1. IrO2 [P4_2/mnm, tetragonal], -3% uniaxial strain along [110]: r2SCAN meta-GGA lattice constant a 4.422 Å, lattice constant c 3.192 Å, density 11.94 g/cm³, mean distance to the nearest neighbour 1.941 Å, shortest distance from Ir to its first shell of neighbours 1.913 Å, longest distance from Ir to its first shell of neighbours 2.002 Å [measured: unstrained IrO2 (rutile, P42/mnm): a = 4.49, c = 3.14 Å; unstrained IrO2 (tetragonal, P42/mnm): density = 11.66 g/cm³]
2. CrB-type HfAl [Cmcm, orthorhombic], at 10 GPa: r2SCAN meta-GGA lattice constant a 3.153 Å, lattice constant b 10.58 Å, lattice constant c 4.183 Å, density 9.776 g/cm³, mean distance to the nearest neighbour 2.679 Å, shortest distance from Hf to its first shell of neighbours 2.799 Å [measured: HfAl (Bf type, Cmcm) at ambient pressure: density = 8.97 g/cm³ (powder, directly measured density); HfAl (Cmcm): a = 3.253, b = 10.822, c = 4.28 Å (on the paper's own axes)]
3. MnVNP [Cc, monoclinic], -1.6% biaxial strain in the (001) plane: DFT (PBEsol) lattice constant a 6.397 Å, lattice constant b 9.955 Å, lattice constant c 5.331 Å, density 5.904 g/cm³, mean distance to the nearest neighbour 1.987 Å, shortest distance from V to its first shell of neighbours 1.983 Å
4. klockmannite CuSe, +2.4% biaxial strain in the (0001) plane: DFT-LDA lattice constant a 4.011 Å, lattice constant c 16.84 Å, density 6.051 g/cm³, mean distance to the nearest neighbour 2.367 Å, shortest distance from Se to its first shell of neighbours 2.316 Å, longest distance from Se to its first shell of neighbours 2.411 Å [measured: unstrained CuSe (klockmannite (covellite type), P63/mmc): a = 3.939, c = 17.25 Å; unstrained CuSe (klockmannite (α), P63/mmc): density = 5.99 g/cm³]
5. pyrochlore Cd2Os2O7: DFT (PBEsol) lattice constant a 10.16 Å, density 9.078 g/cm³, mean distance to the nearest neighbour 1.999 Å [measured: a = 10.16 Å (pyrochlore, single crystal, 180 K, single-crystal X-ray diffraction)]
6. calcite-type CoCO3, -1.5% uniaxial strain along [0001]: DFT (PBE) lattice constant a 4.701 Å, lattice constant c 14.83 Å, density 4.174 g/cm³, mean distance to the nearest neighbour 1.460 Å, shortest distance from C to its first shell of neighbours 1.295 Å, longest distance from C to its first shell of neighbours 1.295 Å [measured: unstrained CoCO3 (R-3c): density = 4.13 g/cm³ (288 to 298 K); unstrained CoCO3 (calcite type (cobalticalcite), R-3c): a = 4.658, c = 14.958 Å (299 K, X-ray diffraction)]
7. MoVSeTe3 [P3m1, trigonal]: rev-vdW-DF2 lattice constant a 3.490 Å, lattice constant c 13.61 Å, density 7.039 g/cm³, mean distance to the nearest neighbour 2.654 Å
8. InGaTeSe [P2/m, monoclinic], -1.6% uniaxial strain along [001]: r2SCAN meta-GGA lattice constant a 7.186 Å, lattice constant b 4.210 Å, lattice constant c 10.17 Å, density 6.332 g/cm³, mean distance to the nearest neighbour 2.889 Å, shortest distance from Se to its first shell of neighbours 2.856 Å
9. In4Se3S [P3m1]: PBE+D3(BJ) lattice constant a 3.983 Å, lattice constant c 16.56 Å, density 5.317 g/cm³, mean distance to the nearest neighbour 2.623 Å, shortest distance from Se to its first shell of neighbours 2.644 Å, longest distance from Se to its first shell of neighbours 2.647 Å
10. CaPd2As2 [I4/mmm]: DFT (PBEsol) lattice constant a 4.281 Å, lattice constant c 10.14 Å, density 7.199 g/cm³, mean distance to the nearest neighbour 2.639 Å [measured: a = 4.282, c = 10.088 Å (ThCr2Si2-type, collapsed tetragonal, powder XRD)]
11. Mg2GaAl3O8 [C2/m], -1.6% biaxial strain in the (100) plane: DFT (PBE) lattice constant a 10.05 Å, lattice constant b 5.665 Å, lattice constant c 5.749 Å, density 4.030 g/cm³, mean distance to the nearest neighbour 1.858 Å, shortest distance from Ga to its first shell of neighbours 1.980 Å
12. TiTaSi4 [Amm2], -0.5% uniaxial strain along [010]: DFT (PBEsol) lattice constant a 3.578 Å, lattice constant b 3.510 Å, lattice constant c 13.60 Å, density 6.632 g/cm³, mean distance to the nearest neighbour 2.500 Å, shortest distance from Ta to its first shell of neighbours 2.606 Å
13. Cu2ZnSnO4 [P-3m1, trigonal], -0.5% biaxial strain in the (0001) plane: DFT (PBEsol) lattice constant a 3.217 Å, lattice constant c 11.52 Å, density 6.034 g/cm³, mean distance to the nearest neighbour 1.894 Å, shortest distance from Zn to its first shell of neighbours 2.102 Å, longest distance from Zn to its first shell of neighbours 2.102 Å
14. CoNiCuSn [P21/m], +1.5% uniaxial strain along [001]: DFT (PBE) lattice constant a 4.676 Å, lattice constant b 4.266 Å, lattice constant c 5.430 Å, density 9.196 g/cm³, mean distance to the nearest neighbour 2.571 Å, shortest distance from Ni to its first shell of neighbours 2.544 Å
15. Bi-V, at 0.5 GPa: DFT (PBE) lattice constant a 3.967 Å, density 11.12 g/cm³, mean distance to the nearest neighbour 3.436 Å, mean distance from the Bi site to its 8 nearest neighbours 3.436 Å [measured: Bi (trigonal, R-3m) at ambient pressure: density = 9.79 g/cm³ (single crystal, 295 K)]
16. Ti2VC3 [Immm, orthorhombic], -1% biaxial strain in the (100) plane: DFT (PBEsol) lattice constant a 3.006 Å, lattice constant b 4.189 Å, lattice constant c 8.897 Å, density 5.415 g/cm³, mean distance to the nearest neighbour 2.091 Å, shortest distance from Ti to its first shell of neighbours 2.095 Å
17. NaLi2F3 [I4/mmm, tetragonal], +1% uniaxial strain along [001]: DFT (PBE) lattice constant a 3.088 Å, lattice constant c 12.88 Å, density 2.538 g/cm³, mean distance to the nearest neighbour 2.017 Å, shortest distance from Na to its first shell of neighbours 2.183 Å, longest distance from Na to its first shell of neighbours 2.266 Å
18. Ti2VCN2 [P-3m1, trigonal], -0.8% uniaxial strain along [0001]: DFT (PBE) (remark: doubtful) lattice constant a 3.000 Å, lattice constant c 7.266 Å, density 5.475 g/cm³, mean distance to the nearest neighbour 2.106 Å, shortest distance from Ti to its first shell of neighbours 2.127 Å, longest distance from Ti to its first shell of neighbours 2.131 Å
19. In2GeSiO7 [Cm, monoclinic], -1.2% biaxial strain in the (010) plane: DFT (PBE) lattice constant a 6.640 Å, lattice constant b 8.984 Å, lattice constant c 4.830 Å, density 5.223 g/cm³, mean distance to the nearest neighbour 1.772 Å, shortest distance from O to its first shell of neighbours 1.615 Å
20. SmMn2Si2 [I4/mmm], -3% biaxial strain in the (001) plane: DFT (PBEsol) lattice constant a 3.762 Å, lattice constant c 10.70 Å, density 6.943 g/cm³, mean distance to the nearest neighbour 2.455 Å, shortest distance from Mn to its first shell of neighbours 2.329 Å, longest distance from Mn to its first shell of neighbours 2.329 Å [measured: unstrained SmMn2Si2 (ThCr2Si2 type, I4/mmm): a = 3.99, c = 10.509 Å (polycrystal, X-ray diffraction)]
21. Ga5P2As3 [Cm]: DFT (PBEsol) lattice constant a 13.05 Å, lattice constant b 3.939 Å, lattice constant c 9.647 Å, density 4.887 g/cm³, mean distance to the nearest neighbour 2.392 Å, β of the conventional cell 119.5 °
22. AlGaAsP [Pmm2, orthorhombic], +1.2% biaxial strain in the (010) plane: r2SCAN meta-GGA lattice constant a 3.983 Å, lattice constant b 3.912 Å, lattice constant c 11.27 Å, density 3.832 g/cm³, mean distance to the nearest neighbour 2.413 Å, shortest distance from As to its first shell of neighbours 2.447 Å
23. wurtzite CdSe, -1.5% uniaxial strain along [0001]: DFT (PBEsol) lattice constant a 4.316 Å, lattice constant c 6.908 Å, density 5.703 g/cm³, mean distance to the nearest neighbour 2.626 Å, shortest distance from Se to its first shell of neighbours 2.626 Å, longest distance from Se to its first shell of neighbours 2.626 Å [measured: unstrained CdSe (cadmoselite, P63mc): density = 5.6738 g/cm³ (X-ray density); unstrained CdSe (wurtzite, P63mc): a = 4.298, c = 7.015 Å (298 K)]
24. Zr6FeTeS [P-6]: r2SCAN meta-GGA lattice constant a 7.624 Å, lattice constant c 3.526 Å, density 7.138 g/cm³, mean distance to the nearest neighbour 2.699 Å
25. TiTaSiGe [Pmm2, orthorhombic], +1.6% biaxial strain in the (010) plane: DFT (PBEsol) lattice constant a 3.571 Å, lattice constant b 7.497 Å, lattice constant c 4.708 Å, density 8.685 g/cm³, mean distance to the nearest neighbour 2.579 Å, shortest distance from Ta to its first shell of neighbours 2.564 Å
26. LuCuSn [P6_3mc, hexagonal]: r2SCAN meta-GGA lattice constant a 4.464 Å, lattice constant c 7.125 Å, density 9.649 g/cm³, mean distance to the nearest neighbour 2.731 Å, shortest distance from Sn to its first shell of neighbours 2.675 Å, longest distance from Sn to its first shell of neighbours 3.210 Å [measured: a = 4.464, c = 7.09 Å (powder and single-crystal XRD)]
27. Ta9Co2S6 [P-62m, hexagonal], +0.75% biaxial strain in the (0001) plane: DFT (PBE) lattice constant a 10.36 Å, lattice constant c 3.324 Å, density 10.43 g/cm³, mean distance to the nearest neighbour 2.467 Å, shortest distance from Ta to its first shell of neighbours 2.419 Å, longest distance from Ta to its first shell of neighbours 2.552 Å
28. BaMgSeTe [R3m, rhombohedral]: DFT (PBE) lattice constant a 4.471 Å, lattice constant c 21.93 Å, density 4.831 g/cm³, mean distance to the nearest neighbour 3.048 Å
29. Sn3GeSe4, atomically thin sheet: DFT (PBE) lattice constant a 7.226 Å, mean distance to the nearest neighbour 2.764 Å, height between the outermost atoms 2.490 Å
30. Sc3InN4 [C2/m, monoclinic], -0.75% uniaxial strain along [001]: DFT (PBE) lattice constant a 14.04 Å, lattice constant b 3.238 Å, lattice constant c 10.57 Å, density 5.371 g/cm³, mean distance to the nearest neighbour 2.240 Å, shortest distance from N to its first shell of neighbours 2.202 Å
31. ScIn2AlO6 [R3, rhombohedral]: DFT (PBEsol) lattice constant a 5.276 Å, lattice constant c 14.05 Å, density 5.846 g/cm³, mean distance to the nearest neighbour 1.990 Å, shortest distance from In to its first shell of neighbours 2.101 Å, longest distance from In to its first shell of neighbours 2.275 Å
32. anatase TiO2 [I4_1/amd, tetragonal], -1% biaxial strain in the (001) plane: DFT (PBEsol) lattice constant a 3.736 Å, lattice constant c 9.718 Å, density 3.912 g/cm³, mean distance to the nearest neighbour 1.917 Å, shortest distance from O to its first shell of neighbours 1.917 Å, longest distance from O to its first shell of neighbours 1.996 Å [measured: unstrained TiO2 (anatase, I41/amd): a = 3.78, c = 9.49 Å, density = 3.84 g/cm³ (theoretical density)]